monoclinic ordered MoS0.25Se1.75 in Cm
functional: PBE+D3(BJ)
atomic volume: 19.4 Å³/atom

orthorhombic ordered In0.8Al0.2P0.8As0.2 in Imm2
functional: MACE-MPA-0 (machine-learned potential)
elastic-constant Debye temperature T_D: 293.8 K

Li2VCrO4 in C2/m, -1.5% uniaxial strain along [001]
functional: PET-OMat-S (machine-learned potential)
atomic volume: 9.3 Å³/atom

ordered Sn0.5Ge0.5Sb2Te4, ultrathin sheet, -1.6% in-plane uniaxial strain perpendicular to the shortest lattice vector
functional: HSE06
calculated direct band gap: 0.531 eV

rhombohedral ordered In0.8Ga0.2As0.2Sb0.8 in R-3m
functional: PBEsol
atomic volume: 25.6 Å³/atom

AuIn2Sb2 in P-3m1
functional: PBEsol
remark: doubtful
density of states N(E) averaged over approximately E_F ± 0.2 eV: 0.489 states/eV per atom

A15 Ta3Si in Pm-3n
functional: r²SCAN
atomic volume: 16.6 Å³/atom

cubic ordered Ga0.5Al0.5Ni in Fm-3m
functional: PBE
heat of formation: -0.51 eV atom⁻¹

tetragonal KBiTi2O6 in P4/mmm
functional: PBE0
calculated band gap: 4.03 eV
experiment: K0.5Bi0.5TiO3 (alloy, P4mm): optical gap = 3.01 eV (ceramic, direct-gap Tauc plot, UV-visible Tauc plot)

Cu7In3 in C2
functional: PBE
heat of formation: 0.07 eV atom⁻¹
experiment: Cu7In3 (δ, P-1): formation enthalpy = -85 kJ/mol

orthorhombic Ta3Mo5 in Pmmm, biaxially strained by +3% in the (010) plane
functional: r²SCAN
calculated band gap: 0.00 eV

TlCuO in Cmme
functional: PBEsol
heat of formation: -0.40 eV atom⁻¹

orthorhombic ordered Ge0.25Si0.75O2 in Immm, +2.25% [010]/[100] shear strain
functional: PET-OMat-S (machine-learned potential)
lowest zone-centre optic mode frequency (negative when imaginary): 182.9 cm^-1

tetragonal Ba2HfMnO6 in P4/mmm
functional: PBE
remark: not the ground state
atomic volume: 13.7 Å³/atom

tetragonal LaSbTe in P4/nmm
functional: PBE
cell parameter a: 4.423 Å
unit-cell edge length c: 9.644 Å
ρ: 6.833 g/cm³
mean nearest-neighbour (NN) spacing: 3.214 Å
experiment: a = 4.399, c = 9.566 Å (single crystal, 273 K, single-crystal X-ray diffraction)

orthorhombic Ba2Pt5Pd5 in Cmmm
functional: PBEsol
density of states N(E) averaged over approximately E_F ± 0.4 eV: 0.740 states/eV per atom